Computed values

Sc4IrAu (P4/mmm) (lattice fixed to that of Ti4IrAu) was studied in DFT-HSE06, where its DOS near EF (about ±0.2 eV) equals 0.221 states/eV per atom, its spin polarization P close to the Fermi level equals 19.20 % and its largest on-site spin moment equals 0.651 μ_B.

Within vdW-DF-cx, YPdAl2 (Cmcm) is found to have a DOS near EF (about ±0.2 eV) of 0.473 states/eV per atom.

Ca2PdInN (P4/mmm) was studied in DFT (LDA), where its DOS near EF (about ±0.2 eV) equals 0.625 states/eV per atom.

Within DFT-PBEsol, HfTaB4 (Pmmm) (lattice fixed to that of HfZrB4) is found to have a DOS near EF (about ±0.2 eV) of 0.254 states/eV per atom, a Drude ħω_p (rms average over x, y and z) of 6.551 eV and a ρ0λ averaged over transport directions of 9.602 10⁻¹⁶ Ω m².

Ca2IrAgC (P4/mmm) was studied in DFT (LDA), where its DOS near EF (about ±0.2 eV) equals 0.357 states/eV per atom.

Within DFT-r2SCAN, MoIrNiZn (I-4m2) (lattice fixed to that of TaIrNiZn) is found to have a DOS near EF (about ±0.2 eV) of 0.503 states/eV per atom, a Fermi velocity averaged over the Fermi surface of 2.739 10⁵ m/s, a spin polarization P close to the Fermi level of 23.79 %, a largest on-site spin moment of 0.513 μ_B, a Drude ħω_p (rms average over x, y and z) of 3.194 eV and a Drude ħω_p (ab-plane component) of 3.508 eV.

TiZr2Al (I4/mmm) was studied in HISS+SOC, where its DOS near EF (about ±0.2 eV) equals 0.628 states/eV per atom and its Fermi velocity averaged over the Fermi surface equals 3.733 10⁵ m/s.

YAu5As (P4/mmm) was studied in DFT-PBEsol, where its DOS near EF (about ±0.2 eV) equals 0.427 states/eV per atom, its G_VRH equals 13.99 GPa, its Young's modulus E in the Hill approximation equals 40.33 GPa, its C11 equals 128.2 GPa, its C12 equals 109.7 GPa and its C13 equals 106.6 GPa.

Within DFT-r2SCAN, TaWTi2Si4 (Pmm2) is found to have a DOS near EF (about ±0.2 eV) of 0.432 states/eV per atom.

Within HISS, HfNiCuIn (F-43m) is found to have a DOS near EF (about ±0.2 eV) of 0.269 states/eV per atom and a Fermi velocity averaged over the Fermi surface of 6.339 10⁵ m/s.

Within optB88-vdW, NbTi3Si4 (Pm) is found to have a DOS near EF (about ±0.2 eV) of 0.518 states/eV per atom.

Within DFT-HSE06, SrFe2SiP (I4mm) is found to have a DOS near EF (about ±0.2 eV) of 0.271 states/eV per atom.

BaSrMg4 (Imm2) (lattice fixed to that of BaSrAl4) was studied in DFT (LDA), where its DOS near EF (about ±0.2 eV) equals 0.791 states/eV per atom.

Ni4TeS3 (Pm) (+0.75% uniaxial strain along [100]) was studied in r2SCAN+rVV10+SOC, where its DOS near EF (about ±0.2 eV) equals 0.701 states/eV per atom.

CoPt8 (I4/mmm) (under 15 GPa pressure) was studied in DFT-PBEsol (remark: doubtful: two programs disagree under PBEsol), where its DOS near EF (about ±0.2 eV) equals 1.295 states/eV per atom and its largest on-site spin moment equals 2.043 μ_B.

V3Mo2 (R-3m) (under 3 GPa pressure) was studied in DFT-r2SCAN, where its DOS near EF (about ±0.2 eV) equals 0.797 states/eV per atom.

LaNiBi (P63/mmc) (on the lattice of LaNiSb) was studied in DFT (LDA), where its DOS near EF (about ±0.2 eV) equals 0.534 states/eV per atom and its largest on-site spin moment equals 0.000 μ_B.

Within DFT-PBEsol, Re3SnGe2 (P6/mmm) (remark: doubtful) is found to have a DOS near EF (about ±0.2 eV) of 0.830 states/eV per atom.

Within HISS, V8Pd (I4/mmm) (under 3 GPa pressure) is found to have a DOS near EF (about ±0.2 eV) of 0.681 states/eV per atom.

Within HISS, Pd3Zn (Pmmm) (lattice fixed to that of Rh3Zn) (remark: doubtful: the average over energy may be far from the value at the Fermi level itself, and can even change the other way) is found to have a DOS near EF (about ±0.2 eV) of 0.359 states/eV per atom.

Within BLYP, Pt2Al (Fm-3m) is found to have a DOS near EF (about ±0.2 eV) of 0.288 states/eV per atom and a Fermi velocity averaged over the Fermi surface of 10.16 10⁵ m/s.

Ta2CrTiMn2 (C2/m) (lattice fixed to that of Ta2CrMn2Co) was studied in DFT-HSE06, where its DOS near EF (about ±0.2 eV) equals 0.525 states/eV per atom.

Ta2Mo2CN3 (Pmm2) was studied in OFR2, where its DOS near EF (about ±0.2 eV) equals 0.348 states/eV per atom.

Hf2Zr2CN3 (P4/mmm) was studied in DFT (LDA), where its DOS near EF (about ±0.2 eV) equals 0.275 states/eV per atom.

Within DFT-HSE06, Zr2Co2NiIr (C2/m) is found to have a DOS near EF (about ±0.2 eV) of 0.794 states/eV per atom.

Sc4SiSeS2 (P2/m) was studied in DFT-HSE06, where its DOS near EF (about ±0.2 eV) equals 0.293 states/eV per atom.

Rh5Zn (P4/mmm) ((001) biaxial strain, ε∥ = +2.4%, ε⊥ = 0) was studied in mBEEF, where its DOS near EF (about ±0.2 eV) equals 1.235 states/eV per atom, its E_strain equals 25.58 meV per atom and its ⟨σ∥⟩ (tension positive) equals 12.37 GPa.

LuNi2B2C (I4/mmm) was studied in DFT-PBEsol, where its DOS near EF (about ±0.2 eV) equals 0.510 states/eV per atom, its Drude ħω_p (rms average over x, y and z) equals 4.661 eV, its Drude ħω_p (ab-plane component) equals 4.706 eV, its Drude plasma frequency for light polarized along c equals 4.569 eV, its ρ0λ averaged over transport directions equals 9.978 10⁻¹⁶ Ω m² and its resistivity–mean free path product in the basal plane equals 10.02 10⁻¹⁶ Ω m². As measured, it has a plasma energy of 4 eV (single crystal) and a plasma energy of 3.3 eV (in the basal plane, at room temperature, by infrared reflectance, on a single crystal).

Within optPBE-vdW, SrPt2ZnIn (I-4m2) is found to have a DOS near EF (about ±0.2 eV) of 0.434 states/eV per atom.

Within DFT-HSE06, La3RuZn2 (P4/mmm) ((001) in-plane biaxial strain of -2.4%) is found to have a DOS near EF (about ±0.2 eV) of 0.817 states/eV per atom, an E_strain of 6.905 meV per atom and a ⟨σ∥⟩ (tension positive) of -1.975 GPa.

Within DFT-HSE06, Mn2FeGe (F-43m) is found to have a DOS near EF (about ±0.2 eV) of 0.455 states/eV per atom, a spin polarization P close to the Fermi level of -62.46 % and a largest on-site spin moment of 4.191 μ_B.

Nb2W3Al (R-3m) was studied in WC, where its DOS near EF (about ±0.2 eV) equals 0.528 states/eV per atom.